crystal, symmetry, case, method, remark, result, lab value
monoclinic CuGaSSe, "Cc, No. 9", +1.2% biaxial strain in the (100) plane, RPBE, -, volume 23 Å³/atom, -
C15 ZrZn2, "Fd-3m, No. 227", at 2.5 GPa, optB88-vdW, without LO-TO splitting, top optical phonon 355 cm-1, -
triclinic RbFe2P6O18, "P-1, No. 2", -, r2SCAN meta-GGA, -, "calculated gap between filled and empty bands at the mesh's k-points, which can be wider than the band gap (0 if under 0.1 eV) 0.00 eV", -
trigonal HfSnS4, "P-3m1, No. 164", "+1.6% uniaxial strain along [11-20], other dimensions held", r2SCAN meta-GGA, -, mean electron mass 0.48 m_e, -
Fe3Se4, C2/m, no spin, r2SCAN meta-GGA, doubtful: it includes the strain energy of another functional's geometry, energy relative to the ferromagnetic start 208.6 meV per Fe atom, -
wurtzite indium nitride, "P63mc, No. 186", +2.4% shear strain between [0001] and [1-100], PET-OMat-S+D3(BJ) (machine-learned potential), without LO-TO splitting, top optical phonon 554 cm-1, "InN (F-43m): highest zone-centre phonon 457 cm⁻¹ (film, Raman scattering)"
AuCu3-type ThSn3, -, "-3% biaxial strain in the (001) plane, other dimensions held", r2SCAN meta-GGA, without LO-TO splitting, top optical phonon 154 cm-1, -
trigonal In2GaSb3, "P3m1, No. 156", -, MS2, doubtful: it includes the strain energy of another functional's geometry, energy of formation -0.1 eV/atom, -
ferroelectric orthorhombic zirconia, -, -, r2SCAN meta-GGA, -, hole mass (harmonic mean over directions) 1.931 m_e, -
trigonal IrCoNiAl3, "P3m1, No. 156", -, r2SCAN meta-GGA, doubtful: it includes the strain energy of another functional's geometry, energy of formation -0.8 eV/atom, -
cubic Li2PtGa, "F-43m, No. 216", -, DFT (PBE), -, density of states within about 0.2 eV of the Fermi level 0.334 states/eV per atom; mean Fermi velocity 8.721 10⁵ m/s, -
tetragonal Sr2HfTiO6, "P4/mmm, No. 123", -, MACE-MPA-0 (machine-learned potential), -, volume 13 Å³/atom, -
orthorhombic PbCP2H5I3, "Amm2, No. 38", -, r2SCAN meta-GGA, -, mean electron mass 0.32 m_e, -
WMoS4, -, sheet, optB88-vdW, -, ionization energy 6.1 eV, -
tetragonal AgNdO2, "I41/amd, No. 141", -, MACE-MPA-0 (machine-learned potential), -, lowest optical phonon at the zone centre (negative if imaginary) -33.66 cm⁻¹, -
ordered MoS0.5Se1.5, -, "2D form, +2% uniaxial strain in its plane, at right angles to a shortest lattice vector, other dimensions held", DFT (PBEsol), -, mean distance to the nearest neighbour 2.458 Å; height between the outermost atoms 3.355 Å; shortest distance from Se to its first shell of neighbours 2.512 Å; longest distance from Se to its first shell of neighbours 2.538 Å, -
tetragonal Na2Mn2AsSb, "P4mm, No. 99", -0.75% biaxial strain in the (001) plane, DFT (PBEsol), -, strain normal to the (001) plane 0.561 %, -
ordered GaSe0.5S0.5, -, 2D form, HSE06 hybrid DFT, doubtful, electron affinity 3.5 eV, -
monoclinic ZrMoS5, "Pm, No. 6", at 6 GPa, DFT (PBEsol), doubtful, density of states within about 0.2 eV of the Fermi level 0.200 states/eV per atom, -
cubic cerium(III) vanadium(III) oxide (CeVO3), "Pm-3m, No. 221", -, TPSS, -, density of states within about 0.2 eV of the Fermi level 1.582 states/eV per atom; spin polarisation near the Fermi level 90.58 %; largest spin moment on one atom 1.556 μB, -
hexagonal lanthanum oxide, "P-3m1, No. 164", -, PBE+D3(BJ), without LO-TO splitting, top optical phonon 436 cm-1, "highest zone-centre phonon 408 cm⁻¹ (single crystal, Raman spectroscopy)"
orthorhombic YSc2CrO6, "Cmc21, No. 36", -, PBE+U, -, largest spin moment on one atom 2.910 μB, -
Na2Li3F5, I4/mmm, -, PW91, -, mean electron mass 0.80 m_e, -
rhombohedral Li4AgF5, "R-3m, No. 166", +3% biaxial strain in the (0001) plane, DFT (PBE), -, strain normal to the (0001) plane -1.471 %, -